DFT results

Q: What does PET-OMat-S (machine-learned potential) give for HfZr6RuN8 [P2/m]?
A: The bulk modulus is 240 GPa.

Q: What does PET-OMat-S (machine-learned potential) give for Mn$_2$FeCo [Pmm2]?
A: The bulk modulus is 180 GPa.

Task: estimate the PBE+D3(BJ) result for TiS2 [P-3m1] (on the lattice of SnS2).
Answer: bulk modulus 9 GPa
In the lab, unstrained TiS2 (P-3m1) shows a bulk modulus of 45.9 GPa.

Q: What does PET-OMat-S (machine-learned potential) give for MnAg$_3$ [Cmmm] (remark: not the ground state)?
A: The bulk modulus is 87 GPa.

Task: estimate the PBE+D3 result for zinc-blende GaAs [F-43m].
Answer: bulk modulus 65 GPa
Experiment gives it a bulk modulus of 75 GPa (cubic).

Q: What does SevenNet-l3i5 (machine-learned potential) give for ordered Sn$_{0.5}$Si$_{0.5}$O$_2$ [Cmmm]?
A: The bulk modulus is 216 GPa.

Q: What does PET-OMAD-S (machine-learned potential) give for HfNbB$_4$ [P6/mmm]?
A: The bulk modulus is 241 GPa.

Q: What does SevenNet-l3i5 (machine-learned potential) give for Y$_2$ScInN$_4$ [I4/mmm]?
A: The bulk modulus is 155 GPa.

Q: What does SevenNet-0+D3(BJ) (machine-learned potential) give for RbTlBi2O4 [C2]?
A: The bulk modulus is 25 GPa.

Q: What does SevenNet-0 (machine-learned potential) give for AgBiNb$_4$O$_{12}$ [P-1]?
A: The bulk modulus is 44 GPa.

Q: What does PET-OMat-S (machine-learned potential) give for Sr$_2$VTaO$_6$ [P4/mmm]?
A: The bulk modulus is 153 GPa.

Task: estimate the PET-MAD-S 1.6 (machine-learned potential) result for Zn$_4$TeO$_7$ [F-43m].
Answer: bulk modulus 140 GPa

Task: estimate the SevenNet-l3i5 (machine-learned potential) result for MgRe$_4$O$_8$ [R-3m] (remark: doubtful: it relaxed to a cell whose proportions differ from the given one's by over 8%).
Answer: bulk modulus 160 GPa

Task: estimate the DFT (r2SCAN) result for GeHfO4 [P21/c].
Answer: bulk modulus 233 GPa
Experiment gives GeHfO4 (I41/a) a bulk modulus of 242 GPa (high-pressure angle-dispersive powder X-ray diffraction).

Task: estimate the MACE-MPA-0 (machine-learned potential) result for MnFePd$_3$Pt$_3$ [P2/m].
Answer: bulk modulus 194 GPa

Q: What does SevenNet-l3i5 (machine-learned potential) give for ordered Sn$_{0.25}$Si$_{0.75}$O$_2$ [Immm]?
A: The bulk modulus is 229 GPa.